Computed values

Compound	Symmetry	System	expt.	Method	Remark	Result
V3C (010)	Pnma, No. 62	6.5 Å thin film	-	HISS	-	density of states within about 0.2 eV of the Fermi level 0.447 states/eV per atom
Nb2ZrC2	-	(100)-cut slab, ca. 10 Å thick, in the ordered crystal's own setting, outermost C sites occupied by Ge	-	GGA-PBEsol	-	density of states within about 0.2 eV of the Fermi level 0.623 states/eV per atom
GaPt2YSi (100)	P4/nmm, No. 129	6.2 Å thin film	-	BEEF-vdW	-	density of states within about 0.2 eV of the Fermi level 0.669 states/eV per atom
Pd3Co	I4/mmm, No. 139	-	Pd3Co (alloy, Fm-3m): ordered moment 2 μB (for Co, neutron diffuse scattering)	WC	-	density of states within about 0.2 eV of the Fermi level 1.115 states/eV per atom; mean Fermi velocity 3.006 10⁵ m/s; spin polarisation near the Fermi level -59.74 %; largest spin moment on one atom 2.080 μB
CuPt3Sc3Ge2 (10-10)	P-62m, No. 189	22.7 Å thin film	-	GGA-PBEsol	-	density of states within about 0.2 eV of the Fermi level 0.573 states/eV per atom
anti-ThCr2Si2-type BiGd2O2	-	-	-	GGA-PBEsol	-	density of states within about 0.2 eV of the Fermi level 0.140 states/eV per atom; spin polarisation near the Fermi level -10.95 %; largest spin moment on one atom 6.832 μB
CuAgLa2	-	(110)-cut slab, thickness ~8 Å, Mg replacing the outermost Ag atoms	-	r²SCAN	-	density of states within about 0.2 eV of the Fermi level 1.054 states/eV per atom
NiHfSi3 (100)	Cmmm, No. 65	7.7 Å thin film	-	optPBE-vdW	-	density of states within about 0.2 eV of the Fermi level 0.373 states/eV per atom
Sn3Au2 (0001)	P6_3/mmc, No. 194	19.7 Å thin film	-	r²SCAN	doubtful	density of states within about 0.2 eV of the Fermi level 0.382 states/eV per atom
ZnNi2Sc2	-	(010)-cut slab, approximately 8 Å thick, indexed in the unit cell of the ordered structure	-	HSE	-	density of states within about 0.2 eV of the Fermi level 0.607 states/eV per atom
InCuAg3 (100)	Pnma, No. 62	7.0 Å thin film	-	DFT-LDA	-	density of states within about 0.2 eV of the Fermi level 0.318 states/eV per atom
AgRh2Sr6 (10-11)	P-31m, No. 162	9.5 Å thin film	-	r2SCAN+SOC	-	density of states within about 0.2 eV of the Fermi level 0.602 states/eV per atom
CaAuInGa	C2/m	-	-	HSEsol+SOC	-	density of states within about 0.2 eV of the Fermi level 0.261 states/eV per atom
Co2Fe3Mn (010)	Cmmm, No. 65	6.0 Å thin film	-	GGA-PBEsol	-	density of states within about 0.2 eV of the Fermi level 1.176 states/eV per atom; spin polarisation near the Fermi level 6.43 %; largest spin moment on one atom 2.787 μB
PtLaGeSi	P2_1/m, No. 11	-	-	r²SCAN	-	density of states within about 0.2 eV of the Fermi level 0.333 states/eV per atom
NiB4 (11-20)	R-3m, No. 166	5.8 Å thin film	-	HSE12s	-	density of states within about 0.2 eV of the Fermi level 0.071 states/eV per atom
InZn2Hf3	-	(101)-cut slab, ~12 Å slab cut parallel to {301} of the tetragonal parent structure, with Cu occupying the outermost Zn sites	-	HSE	-	density of states within about 0.2 eV of the Fermi level 0.737 states/eV per atom
RhIr4Nb5 (101)	P4/mmm, No. 123	11.2 Å thin film	-	GGA-PBEsol	-	density of states within about 0.2 eV of the Fermi level 0.834 states/eV per atom
PdNb3	-	(010)-cut slab, approximately 9 Å thick, {110} in cubic notation, with chromium replacing the outermost niobium	-	GGA-PBEsol	doubtful	density of states within about 0.2 eV of the Fermi level 0.961 states/eV per atom; spin polarisation near the Fermi level -11.56 %; largest spin moment on one atom 3.090 μB
NiCuO2 (100)	C2/m, No. 12	12.1 Å thin film	-	r2SCAN+SOC	doubtful	density of states within about 0.2 eV of the Fermi level 0.213 states/eV per atom; largest spin moment on one atom 1.649 μB; largest orbital moment on one atom, in size 0.085 μB
Ga2RuSc6 (10-10)	P-62m, No. 189	6.6 Å thin film	-	r2SCAN+SOC	-	density of states within about 0.2 eV of the Fermi level 1.267 states/eV per atom
In2La6N (111)	Fm-3m, No. 225	17.5 Å thin film	-	HSE	-	density of states within about 0.2 eV of the Fermi level 0.668 states/eV per atom
Hf2Ge (101)	I4/mcm, No. 140	8.2 Å thin film	-	GGA-PBEsol	-	density of states within about 0.2 eV of the Fermi level 0.725 states/eV per atom
Ni3W	I4/mmm, No. 139	-	-	GGA-PBEsol	-	density of states within about 0.2 eV of the Fermi level 0.676 states/eV per atom; mean Fermi velocity 3.131 10⁵ m/s; shear modulus (Hill average) 112.6 GPa; Young's modulus (Hill average) 297.5 GPa; elastic constant C11 368.1 GPa; elastic constant C12 251.8 GPa
Co2BaN2	-	(101)-cut slab, ca. 8 Å thick, in the ordered crystal's own setting, outermost Co sites occupied by Cu	-	GGA-PBEsol	-	density of states within about 0.2 eV of the Fermi level 0.507 states/eV per atom; spin polarisation near the Fermi level -24.96 %; largest spin moment on one atom 0.688 μB
Ga2CuTe4	I-42m, No. 121	-	-	r²SCAN	-	density of states within about 0.2 eV of the Fermi level 0.477 states/eV per atom
IrNb	-	(101)-cut slab, thickness ~9 Å, V replacing the outermost Nb atoms	-	GGA-PBEsol	-	density of states within about 0.2 eV of the Fermi level 1.113 states/eV per atom; spin polarisation near the Fermi level 13.81 %; largest spin moment on one atom 0.980 μB
SnV7	I4/mmm, No. 139	-	-	HSE	-	density of states within about 0.2 eV of the Fermi level 0.828 states/eV per atom
Pt5RhTa6 (001)	Immm, No. 71	17.8 Å thin film	-	optB86b-vdW	-	density of states within about 0.2 eV of the Fermi level 0.754 states/eV per atom
Al5Pd4Co (110)	P4/mmm, No. 123	6.3 Å thin film	-	HISS	-	density of states within about 0.2 eV of the Fermi level 0.304 states/eV per atom; spin polarisation near the Fermi level 4.91 %; largest spin moment on one atom 1.744 μB
CoPt3Ni2	C2/m	(100) surface, 6.5 Å film	-	r²SCAN	-	density of states within about 0.2 eV of the Fermi level 0.899 states/eV per atom; spin polarisation near the Fermi level -55.23 %; largest spin moment on one atom 2.192 μB
HfAs (010)	Cmcm, No. 63	9.7 Å thin film	-	GGA-PBEsol	-	density of states within about 0.2 eV of the Fermi level 0.627 states/eV per atom